Simulation summary

3C-SiC (No. 216) by HSE06@PBE -> calculated band gap 2.26 eV; vs experimental value: band gap 2.3 eV (3C, indirect)
GeSe, freestanding sheet, ε = +2.25% along the shortest lattice translation, zero transverse strain by LDA -> electron affinity 3.70 eV
CdZr$_2$ (No. 139) by PBE -> density 7.274 g/cm³, mean distance to the nearest neighbour 3.092 Å, lattice constant a 3.092 Å, lattice constant c 14.08 Å, mean distance from the Zr site to its 12 nearest neighbours 3.160 Å
Cd3Be3S5Se (P3m1), +2% uniaxial strain along [0001], other dimensions held by PBEsol -> hole mass (harmonic mean over directions) 0.534 m_e, energy relative to the unstrained cell 3.540 meV/atom, uniaxial stress, positive in tension 3.089 GPa
AlBiS$_3$ (No. 161), P = 0.5 GPa by PBEsol -> change in volume -0.792 %
Sn$_3$Ag$_7$Au$_2$ (No. 38) by r2SCAN (remark: doubtful) -> density of states within about 0.4 eV of the Fermi level 0.274 states/eV per atom
rhombohedral BaTiO3 (R3m), -0.8% biaxial strain in the (0001) plane by PBE -> lattice constant a 5.693 Å, lattice constant c 7.101 Å, density 5.828 g/cm³, mean distance to the nearest neighbour 2.056 Å, shortest distance from Ti to its first shell of neighbours 1.871 Å, longest distance from Ti to its first shell of neighbours 1.871 Å; vs experimental value: unstrained BaTiO3 (P4mm): density 6.04 g/cm³; unstrained BaTiO3 (R3m): a = 5.654, c = 6.954 Å (diffraction)
ordered MoSe$_{0.5}$Te$_{1.5}$ (No. 164), P-3m1 ordering, 20% unlike pairs by rev-vdW-DF2 (remark: doubtful) -> hole mass (harmonic mean over directions) 1.545 m_e
AlCuCo (No. 47) by r2SCAN -> net magnetic moment 0.56 μB/atom
tetragonal InTlTe$_2$ (No. 140) by HSE06@PBE -> calculated smallest direct gap 1.099 eV
rhombohedral graphite (C), initialized in form 1 of R-3m by GFN1-xTB (tight binding) -> elastic constant C44 1.07 GPa, Poisson's ratio (Hill average) 0.246; vs experimental value: C (diamond, Fd-3m): Poisson's ratio 0.07 (CVD)
Ga$_2$InN$_3$ (No. 8), -3% (001) biaxial strain by PBEsol -> volume 12.1 Å³/atom
Ga$_2$Fe (No. 123), constrained to the FeSi$_2$ lattice by PBE -> density of states within about 0.2 eV of the Fermi level 0.657 states/eV per atom, mean Fermi velocity 3.300 10⁵ m/s, spin polarisation near the Fermi level -31.81 %, largest spin moment on one atom 0.517 μB
Nb$_3$ZrC$_4$ (No. 166), +1% (0001) biaxial strain by optB88-vdW -> density of states within about 0.2 eV of the Fermi level 0.334 states/eV per atom
hcp Cu by MACE-MPA-0 (machine-learned potential) -> volume 12.0 Å³/atom; vs experimental value: Cu (Fm-3m): volume 11.81 Å³/atom (diffraction)
ordered In$_{0.4}$Ga$_{0.4}$Al$_{0.2}$P (No. 160), P = 1 GPa by MACE-MPA-0 (machine-learned potential) -> volume 22.8 Å³/atom
Ta5MoN6 (P-6m2), +1.2% biaxial strain in the (0001) plane by r2SCAN -> lattice constant a 2.971 Å, lattice constant c 17.14 Å, density 13.74 g/cm³, mean distance to the nearest neighbour 2.230 Å, shortest distance from Mo to its first shell of neighbours 2.217 Å, longest distance from Mo to its first shell of neighbours 2.217 Å
NbZrHf$_2$O$_8$ (No. 25), -0.8% (001) biaxial strain by PBEsol -> volume 10.7 Å³/atom
TiGeN$_2$O (No. 9) by r2SCAN -> shortest distance from O to its first shell of neighbours 1.766 Å, longest distance from O to its first shell of neighbours 1.807 Å
tetragonal BiOBr (P4/nmm), +0.8% biaxial strain in the (001) plane by PBE+D3(BJ) -> calculated band gap 2.09 eV; vs experimental value: unstrained BiOBr (P4/nmm): band gap 2.77 eV
Pb$_3$Ca (No. 221) by PBEsol -> lattice constant a 4.864 Å, density 9.548 g/cm³, mean distance to the nearest neighbour 3.439 Å; vs experimental value: a = 4.901 Å (X-ray diffraction)
GdOBr (No. 129) by PBE+D3(BJ) -> calculated band gap 2.86 eV
Ti$_2$ZrPb$_3$O$_9$ (No. 25), -1.5% (100) biaxial strain by LDA (remark: doubtful) -> mean electron effective mass 0.95 m_e
Zn$_3$CaO$_4$ (No. 42), atomic ordering with I-42m symmetry by r2SCAN -> lattice constant a 6.777 Å, lattice constant b 6.781 Å, lattice constant c 9.090 Å, density 4.774 g/cm³, mean distance to the nearest neighbour 2.010 Å